Crystal & Symmetry & System & Functional & Volume [Å³/atom] & measured \\
\hline
AuCuMn2Sb2 & Cm & +1% uniaxial strain along [001] & MACE-MPA-0 (machine-learned potential) & 20.9 & - \\
CsGaS2-mC16 & C2/c & +2.4% biaxial strain in the (001) plane & PET-OMAD-S (machine-learned potential) & 31.3 & unstrained CsGaS2 (C2/c): volume = 30.83 Å³/atom (diffraction) \\